When WSSe (Cm) (-0.8% biaxial strain in the (100) plane) is calculated with PBE+D3(BJ) (remark: doubtful), the average electron effective mass is 0.45 m₀.

We ran rev-vdW-DF2 on monoclinic Hf₄SSe₇ (Cm) (+1.2% biaxial strain in the (100) plane) and found that its theoretical lowest direct band-gap energy E_dir is 0.522 eV.

We ran PET-MAD-S 1.6 (machine-learned potential) on hexagonal HfSiC₂ (P6₃mc) (+1.6% biaxial strain in the (0001) plane) and found that its strain energy is 6.631 meV/atom and its average of the two in-plane principal stresses (tension taken as positive) is 4.936 GPa.

We ran DFT-PBEsol on monoclinic NaGeI₃ (P2₁/m) (remark: doubtful: it relaxed to a cell whose proportions differ from the given one's by over 8%) and found that its ΔE_f is -0.96 eV atom⁻¹.

When spinel MgGa₂O₄ (-3% biaxial strain in the (001) plane) is calculated with mBJ (remark: doubtful), the harmonic average of the effective mass of holes over crystal directions is 1.701 m₀.

We ran MACE-MPA-0 (machine-learned potential) on tetragonal AlPO₄ (I4̄) (-1.5% biaxial strain in the (001) plane) (remark: without LO-TO splitting) and found that its maximum zone-center phonon frequency (no LO-TO splitting) is 1077 cm^-1.

We ran DFT-PBEsol on a 2D slab of Hf₂VSe₆ (-1.2% biaxial strain in its plane) and found that its net spin moment is 0.13 μB per atom.

When orthorhombic CdMn₂O₅ (Cmcm) is calculated with PBE+U, the ΔE_f is -1.60 eV atom⁻¹.

When trigonal GaAlNP (P3m1) is calculated with DFT (LDA), the G_H is 55.92 GPa, the aggregate Young's modulus Y (VRH) is 144.3 GPa, the elastic constant C11 is 176.6 GPa, the elastic constant C12 is 82.79 GPa, the elastic constant C13 is 63.14 GPa and the elastic constant C33 is 272.4 GPa.

We ran PBEsol+D3 on trigonal NaLiS₂ (P3m1) (+1% biaxial strain in the (0001) plane) and found that its average electron effective mass is 0.57 m₀.

When monoclinic In₂GeSiO₇ (Cm) (+1.2% biaxial strain in the (001) plane) is calculated with DFT-PBE, the strain energy is 1.661 meV/atom and the average of the two in-plane principal stresses (tension taken as positive) is 1.934 GPa.

When La2Y2Si3 (P-6m2) is calculated with PET-OMAD-S (machine-learned potential), the cell volume per atom is 30.5 Å³ per atom.

When a 2D slab of WMoSe₄ is calculated with PBE0, the theoretical electronic band gap is 2.68 eV.

When monoclinic MgZn₂O₃ (Cm) is calculated with DFT-PBE, the density is 4.565 g/cc, the average nearest-neighbor distance ⟨d_NN⟩ is 1.993 angstrom, the lattice parameter a is 5.661 angstrom, the unit-cell parameter b is 9.804 angstrom, the cell parameter along the c axis is 5.649 angstrom and the β (conventional cell) is 109.5 °.

We ran MS2 on tetragonal LiPdGa₆ (P4/mmm) (on the lattice of CePdGa6) and found that its density of electronic states g(E) within roughly 0.2 eV on either side of the Fermi level is 0.278 states/eV per atom.

We ran DFT-PBE on rock-salt PbS (remark: without LO-TO splitting) and found that its maximum zone-center phonon frequency (no LO-TO splitting) is 36 cm^-1. When it is measured, the highest zone-centre phonon is 65.04 cm⁻¹ (300 K, zone-centre TO phonon).

We ran DFT-PBEsol on cubic Sr₂ZrHfO₆ (Fm3̄m) and found that its cell volume per atom is 14.0 Å³ per atom.

We ran DFT-PBEsol on rock-salt InSb (Fm3̄m) and found that its density of electronic states g(E) within roughly 0.2 eV on either side of the Fermi level is 0.619 states/eV per atom and its mean Fermi speed is 10.21 10⁵ m/s.

When cubic perovskite KTaO₃ is calculated with DFT-PBE, the cell volume per atom is 12.8 Å³ per atom. In experiments on it, the volume is 12.69 Å³/atom (298 K, diffraction).

We ran DFT-r2SCAN on cubic Ni₂PdSn (Fm3̄m) (on the lattice of Ni2CuSn) and found that its density of electronic states g(E) within roughly 0.2 eV on either side of the Fermi level is 0.512 states/eV per atom, its mean Fermi speed is 6.499 10⁵ m/s and its largest local magnetic moment (spin contribution) is 0.000 μB.

We ran DFT-PBEsol on monoclinic Zn₆WTeN₈ (Pm) and found that its theoretical electronic band gap is 1.14 eV.

We ran PET-OMat-S (machine-learned potential) on hexagonal TaWAl (P6̄m2) and found that its cell volume per atom is 17.0 Å³ per atom.

When Pt2Pd2GeSn (Pmmm) is calculated with SevenNet-l3i5 (machine-learned potential), the G_H is 23.95 GPa, the aggregate Young's modulus Y (VRH) is 67.37 GPa, the Poisson's ratio (Voigt–Reuss–Hill average) is 0.407, the longitudinal wave velocity of the polycrystalline aggregate is 3.572 km/s, the transverse elastic wave velocity in the polycrystal is 1.417 km/s and the Debye temperature Θ_D from the average sound velocity is 180.9 K.

When cubic Fe₂RhCo (Fm3̄m) is calculated with DFT-PBE, the theoretical electronic band gap is 0.00 eV.